## WMoC (Pna2_1), (010) surface plane, 9.1 Å film
optB88-vdW results
WF: 4.44 eV

## Ti3NbN4 (I4/mmm), (100) surface plane, 8.6 Å film
DFT-PBE results
WF: 2.80 eV

## cobalt monophosphide (CoP) (Pnma), (100) surface plane, 12.5 Å film
DFT (LDA) results
WF: 5.34 eV

## vanadium diselenide (VSe2), Se-site As in a sheet, 12.5% As
PW91 results
remark: doubtful
WF: 5.30 eV

## L12 MnNi3, (111) surface plane, 4.0 Å film
DFT-PBEsol results
WF: 4.85 eV

## cobalt (Co), (110)-oriented slab, about 8 Å thick, with Ir for the outermost Co
DFT-PBE results
WF: 5.13 eV

## CoPtPdNi (P4mm), (110) surface plane, 3.8 Å film
DFT-PBEsol results
WF: 5.25 eV

## scandium monoselenide (ScSe), (001)-oriented slab, about 8 Å thick, with In for the outermost Sc
DFT-PBEsol results
WF: 4.31 eV

## La2GaAl2As (Imm2), (010) surface, 4.3 Å film
DFT-r2SCAN results
WF: 3.14 eV

## RuAl2Co (Fm-3m), (110) surface, 6.2 Å film
DFT-PBE results
WF: 4.90 eV

## HfTaS2Se2 (P2/m), 2D sheet, 2 layers
PBE+D3(BJ) results
WF: 4.96 eV

## NbCoPb (F-43m), (110) surface plane, 8.5 Å film
DFT-PBEsol results
WF: 4.27 eV

## TiCo (Pm-3m), (110) surface plane, 10.4 Å film
DFT (LDA) results
WF: 3.94 eV

## HfNiSi2 (Pmn21), (100) surface, 5.7 Å film
DFT-PBEsol results
WF: 4.31 eV

## ZnSnSb2 (R3m), (11-20) surface, 6.7 Å film
DFT-PBEsol results
WF: 4.87 eV

## WMo (Cmmm), (010) surface plane, 6.7 Å film
DFT-PBE results
WF: 4.77 eV

## AuCuSnBi (P3m1), (11-20) surface plane, 4.4 Å film
DFT (LDA) results
WF: 4.46 eV

## δ-WN (P-6m2), (11-20) surface, 10.0 Å film
DFT-PBE results
WF: 4.44 eV
measured: WN (phase not stated): work function = 5 eV (capacitor top electrode material)

## TaInPI (P3m1), 2D sheet, 1 layer
rev-vdW-DF2 results
remark: doubtful
WF: 3.52 eV

## CsCl-type cobalt aluminide, (110) surface plane, 18.1 Å film
DFT (LDA) results
WF: 5.10 eV

## CoNiAl2 (Pmc2_1), (010) surface plane, 14.8 Å film
revPBE results
WF: 4.04 eV

## palladium silicide (Pd2Si) (P-62m), (10-10) surface plane, 22.4 Å film
revPBE results
WF: 4.42 eV
measured: Pd2Si (P-62m): work function = 5.1 eV

## niobium carbide (NbC), (001)-oriented slab, about 11 Å thick, with Hf for the outermost Nb
DFT-PBE results
WF: 3.26 eV

## indium monoselenide (InSe) (Pnnm), (010) surface plane, 22.2 Å film
SCAN results
WF: 4.58 eV
measured: InSe (R3m): work function = 4.5 eV ((001) face, XPS secondary-electron cutoff)